Calculated properties

PBEsol predicts that a (11-20) slab of NaHS (R3m, rhombohedral) (6.6 Å thin film) has a surface energy of 0.27 J/m².
HSE06 predicts that a (110) slab of Mn-Au-Cu compound MnAu<sub>8</sub>Cu<sub>2</sub> (C2/m, monoclinic) (7.7 Å thin film) (remark: doubtful: it includes the strain energy of another functional's geometry) has a surface energy of 1.15 J/m².
r²SCAN predicts that Sm2Ti2O5S2 (I4/mmm) has a volume of 15.3 Å³ per atom. When it is measured, the volume is 15.22 Å³/atom (diffraction).
LDA predicts that O substituting for N in Al2NP (Pmc21) (1 in 16) (remark: doubtful: it includes the strain energy of another functional's geometry) has a substitution energy of -1.06 eV.
r²SCAN gives the scandium iron silicide ScFeSi (P4/nmm, tetragonal) an elastic constant C33 of 185.0 GPa, an elastic constant C44 of 49.11 GPa, a Poisson's ratio (Hill average) of 0.260, a longitudinal speed of sound in a polycrystal of 6.896 km/s, a transverse speed of sound in a polycrystal of 3.925 km/s and an elastic Debye temperature of 521.8 K.
rev-vdW-DF2 predicts that a (101) slab of tungsten silicide WSi (P4/nmm, tetragonal) (11.0 Å thin film) has a density of states within about 0.2 eV of the Fermi level of 0.353 states/eV per atom.
HSE06 gives RbAlPH (P63mc) a lattice constant a of 3.970 Å and a lattice constant c of 12.77 Å.
rVV10 predicts that a two-dimensional (2D) nanosheet of SiSbSe<sub>3</sub> (R-3, rhombohedral) (2 layers thick) has a mean electron mass of 0.14 electron masses.
PBEsol gives Pt<sub>Rh</sub> in C15 LuRh<sub>2</sub> (Fd-3m, cubic) (1/16 substitution) a density of states within about 0.4 eV of the Fermi level of 0.718 states/eV per atom.
HSE06 gives the europium aluminum germanide EuAl<sub>2</sub>Ge<sub>2</sub> (P-3m1, trigonal) a calculated band gap of 0.00 eV.
HSE12 predicts that a (010) slab of sodium carbide NaC (Immm, orthorhombic) (16.2 Å thin film) has a calculated band gap of 4.81 eV.
LAK predicts that a sheet of MgSn3O4 has an ionization potential of 5.22 eV.
TM gives a neutral Ni vacancy in UNi2P2 (I4/mmm) (25-atom cell) a density of states within about 0.4 eV of the Fermi level of 1.059 states/eV per atom, a spin polarisation near the Fermi level of 40.70 %, a net spin moment of the cell of 9.805 μB and a largest spin moment on one atom of 1.899 μB.
PBEsol predicts that Zn7S3Te3Se (Cm) has a hole mass (harmonic mean over directions) of 0.251 m_e and an energy of mixing from Zn7S3Te4 and Zn7S3Se4 in the Imm2 structure of 3.505 meV/atom.
PBEsol predicts that a (100) slab of lithium iron chloride LiFeCl<sub>4</sub> (I-4, tetragonal) (5.6 Å thin film) has an ionization potential of 7.46 eV.
HISS+SOC predicts that the (001) surface of In2HfO5 (Cmcm) (16.1 Å film) (remark: doubtful: it includes the strain energy of another functional's geometry) has a surface energy of 1.19 J/m².
r²SCAN predicts that BaSr2Mn2Si4O14 (C2) has an energy of formation of -3.03 eV per atom.
r²SCAN+D3(BJ)-ATM gives the indium gallium antimonide In<sub>3</sub>Ga<sub>5</sub>Sb<sub>8</sub> (P-4m2, tetragonal) a calculated gap between filled and empty levels of 0.165 eV.
r²SCAN predicts that a (100) slab of Rb<sub>2</sub>AgPS<sub>4</sub> (P-1, triclinic) (11.5 Å thin film) has an electron affinity of 1.52 eV.
HSE06 predicts that the titanium telluride Ti<sub>5</sub>Te<sub>4</sub> (I4/m, tetragonal) has a density of states within about 0.2 eV of the Fermi level of 0.515 states/eV per atom.
GW (G0W0 from r²SCAN) gives Ta<sub>Al</sub> in monoclinic AlNbO<sub>4</sub> (C2/m, monoclinic) (1/6 substitution) a calculated widest gap near the Fermi level of 3.659 eV and a calculated gap between filled and empty levels of 1.425 eV.
HSE06 gives Hf<sub>Zr</sub> in Zr-Pt-Ga compound ZrPtGa (P-62c, hexagonal) (1/12 substitution) a density of states within about 0.4 eV of the Fermi level of 0.261 states/eV per atom.
N12 predicts that the titanium nitride Ti<sub>6</sub>N (P-31m, trigonal) has a density of states within about 0.4 eV of the Fermi level of 1.084 states/eV per atom.
PBEsol gives Ta<sub>Zr</sub> (site 1 of 2) in Hf-Zr-In compound HfZr<sub>6</sub>In (P-6m2, hexagonal) (5.56% Ta substitution) a density of states within about 0.4 eV of the Fermi level of 1.004 states/eV per atom.